Calculations on H6 Na2 Sn1 [Fm3̄m, #225] with LDA+SOC yield a calculated band gap of 0.00 eV.

With AM05, we obtain for Y2S2Se [Immm] a CBM effective mass of 0.45 m_0.

Calculations on ordered Hg₀.₇₅Zn₀.₂₅Se₀.₅Te₀.₅ [R3m, #160] with PET-MAD-S 1.6 (machine-learned potential) yield a ΔE_f of -0.31 eV/atom.

Calculations on Ag1 H6 In1 Ru1 [P312, #149] with DFT-r2SCAN (remark: doubtful: the cell is unstable against strain in DFT) yield an elastic stiffness c11 of 155.8 GPa, an elastic stiffness c12 of 89.92 GPa, an elastic stiffness c13 of 29.40 GPa, an elastic stiffness c33 of 83.46 GPa and an elastic stiffness c44 of -4.32 GPa.

With DFT-r2SCAN, we obtain for Hf2Si3C4Ge [R3m] (at 6 GPa) (remark: without LO-TO splitting) a highest-frequency Γ mode without LO–TO splitting of 849 cm-1.

With DFT-r2SCAN, we obtain for Ir2 Rh1 V1 [P4/mmm, #123] ((110) biaxial strain, ε_∥ = +2%, ε_⊥ = 0) a density of states within about 0.2 eV of the Fermi energy of 0.512 states/eV per atom, a Fermi-surface average of v_F of 5.038 10⁵ m/s, an energy difference ΔE with respect to the unstrained lattice of 25.83 meV per atom and a direction-averaged in-plane stress σ_ip (positive for tension) of 14.29 GPa.

With PET-OMat-S (machine-learned potential), we obtain for Mg4Pt3AuAlGa [P1] a polycrystalline transverse sound velocity of 1.936 km/s and a θ_D^el of 246.3 K.

Calculations on Cs1 Sc1 Te2 [P6₃/mmc, #194] with DFT-HSE06 yield a calculated band gap of 1.65 eV.

With DFT-HSE06, we obtain for Cs3 F4 Tl1 [R3m, #160] ((0001) biaxial strain, ε_∥ = +2%, ε_⊥ = 0) a calculated band gap of 5.17 eV.

As measured, FeVO4 (P-1) has an ordered moment of 4.51 μB (for Fe, the largest of three sites, along the ellipse's major axis, at 2 K, by neutron diffraction). Calculations on FeVO₄ (iron vanadate) [F222, #22] with r2SCAN-L yield a density of states within about 0.4 eV of the Fermi energy of 0.195 states/eV per atom and a largest local magnetic moment (spin contribution) of 3.652 μ_B.

Calculations on ordered K₀.₅Rb₁.₅PdH₂ [Amm2, #38] (-2.4% [010] uniaxial strain, lateral dimensions fixed) with DFT-HSE06 yield a mean nearest-neighbour distance of 2.196 angstrom, a minimum distance from Pd to its nearest neighbors of 1.690 angstrom and a largest Pd–ligand distance in the first coordination shell of 1.710 angstrom.

With DFT-r2SCAN, we obtain for Ir1 P2 Rh1 S2 [P2₁, #4] a Γ-point frequency of the computational cell's topmost phonon branch of 470.4 cm-1 and an excess enthalpy over a mechanical mixture of P213 IrPS and P213 RhPS of -0.616 meV per atom.

Experimentally, Al2 Ga1 N3 (alloy, P63mc) has a refractive index of 2.176 (film, in the basal plane, prism coupling at 632.8 nm). With HSE06+BSE, we obtain for Al2 Ga1 N3 [Imm2, #44] an index of refraction at 589 nm (excitons included) of 2.301.

Calculations on Rh3 Ti5 [P4/mmm, #123] with vdW-DF2 yield a density of states within about 0.2 eV of the Fermi energy of 0.899 states/eV per atom.

With DFT-r2SCAN, we obtain for B3 In2 N5 [I4̄m2, #119] (under 2 GPa) an atomic volume of 9.0 A^3/atom.

Calculations on ordered Ga₀.₂₅Al₀.₇₅As₀.₇₅P₀.₂₅ [Pmm2, #25] with M11 yield a calculated smallest direct gap of 6.275 eV.